{"formula": "Al7Cu7Pt2", "sg": "C2/m", "xc": "r2SCAN, from the Fermi surface", "direction-averaged plasma frequency [eV]": 4.68}
{"formula": "1T-Se2Ta", "xc": "r2SCAN, from the Fermi surface", "direction-averaged plasma frequency [eV]": 4.55, "measured": "Se2Ta (P63/mmc): plasma energy = 0.746 eV (single crystal, along c, polarised reflectivity)"}
{"formula": "KAg5Se", "sg": "P-3", "xc": "r2SCAN+rVV10, from the Fermi surface", "direction-averaged plasma frequency [eV]": 4.26}
{"formula": "D03 Fe3Ge", "xc": "r2SCAN, from the Fermi surface", "direction-averaged plasma frequency [eV]": 6.16}
{"formula": "PPdSr", "sg": "P6_3/mmc", "xc": "r2SCAN, from the Fermi surface", "direction-averaged plasma frequency [eV]": 4.87}
{"formula": "Nb6V7", "sg": "R-3m", "xc": "PBE, from the Fermi surface", "direction-averaged plasma frequency [eV]": 2.62}
{"formula": "Li2Si", "sg": "R-3m", "xc": "r2SCAN+rVV10, from the Fermi surface", "direction-averaged plasma frequency [eV]": 4.17}
{"formula": "Hf3SbTe3", "sg": "P6_3/m", "xc": "PBEsol, from the Fermi surface", "direction-averaged plasma frequency [eV]": 1.84}
{"formula": "Ta3Mo2Se2", "sg": "I4/mmm", "xc": "r2SCAN, from the Fermi surface", "direction-averaged plasma frequency [eV]": 3.75}
{"formula": "NbRh2B2", "sg": "P4/mbm", "xc": "r2SCAN, from the Fermi surface", "direction-averaged plasma frequency [eV]": 4.17}
{"formula": "Bi2KPd3Te2", "sg": "P-3m1", "xc": "r2SCAN+rVV10, from the Fermi surface", "direction-averaged plasma frequency [eV]": 2.80}
{"formula": "AuBa2CaCu2O7", "sg": "Pmmm", "xc": "r2SCAN+rVV10, from the Fermi surface", "direction-averaged plasma frequency [eV]": 2.71}
{"formula": "NaO9Os3", "sg": "P-3m1", "xc": "PBEsol, from the Fermi surface", "direction-averaged plasma frequency [eV]": 5.60}
{"formula": "AgO", "sg": "I4_1/acd", "xc": "r2SCAN, from the Fermi surface", "direction-averaged plasma frequency [eV]": 2.86}
{"formula": "Pr5Pt7Sr2", "sg": "Cmcm", "xc": "r2SCAN+rVV10, from the Fermi surface", "direction-averaged plasma frequency [eV]": 3.68}
{"formula": "MoSe2Sn5", "sg": "P-3m1", "xc": "r2SCAN+rVV10, from the Fermi surface", "direction-averaged plasma frequency [eV]": 6.34}
{"formula": "OTi", "sg": "Pm-3m", "xc": "r2SCAN, from the Fermi surface", "direction-averaged plasma frequency [eV]": 3.78}
{"formula": "CoSnZr", "sg": "P-62m", "xc": "r2SCAN+rVV10, from the Fermi surface", "direction-averaged plasma frequency [eV]": 1.79}
{"formula": "In6Lu3Y7", "sg": "P-62m", "xc": "r2SCAN, from the Fermi surface", "direction-averaged plasma frequency [eV]": 1.54}
{"formula": "Y4CI5", "sg": "C2/m", "xc": "r2SCAN+rVV10, from the Fermi surface", "direction-averaged plasma frequency [eV]": 1.62}
{"formula": "NdRu2Rh2B4", "sg": "P-4", "xc": "r2SCAN+rVV10, from the Fermi surface", "direction-averaged plasma frequency [eV]": 2.34}
{"formula": "La2CBr", "sg": "P63/mmc", "xc": "r2SCAN, from the Fermi surface", "direction-averaged plasma frequency [eV]": 3.11}
{"formula": "Nd2SbTe3", "sg": "P4mm", "xc": "r2SCAN+rVV10, from the Fermi surface", "direction-averaged plasma frequency [eV]": 4.02}
{"formula": "BrGe2La2", "sg": "I4_1/amd", "xc": "r2SCAN+rVV10, from the Fermi surface", "direction-averaged plasma frequency [eV]": 2.46}
{"formula": "CsGe4PtRb2", "sg": "Pmmn", "xc": "r2SCAN+rVV10, from the Fermi surface", "direction-averaged plasma frequency [eV]": 2.89}
{"formula": "BBa2Ir", "sg": "Cmce", "xc": "r2SCAN, from the Fermi surface", "direction-averaged plasma frequency [eV]": 1.92}
{"formula": "Ag4KSb2", "sg": "R-3m", "xc": "r2SCAN, from the Fermi surface", "direction-averaged plasma frequency [eV]": 3.73}
{"formula": "BaPd2BiSb", "sg": "P4/nmm", "xc": "r2SCAN, from the Fermi surface", "direction-averaged plasma frequency [eV]": 3.86}
{"formula": "Ca2IZn2", "sg": "P6_3/mmc", "xc": "r2SCAN+rVV10, from the Fermi surface", "direction-averaged plasma frequency [eV]": 3.62}
{"formula": "cubic Laves phase LaPt2", "xc": "r2SCAN, from the Fermi surface", "direction-averaged plasma frequency [eV]": 3.14}
{"formula": "HfPb5TaTe", "sg": "P4/nmm", "xc": "r2SCAN+rVV10, from the Fermi surface", "direction-averaged plasma frequency [eV]": 4.37}
{"formula": "Sc2Co2In", "sg": "P4/mbm", "xc": "r2SCAN, from the Fermi surface", "direction-averaged plasma frequency [eV]": 3.02}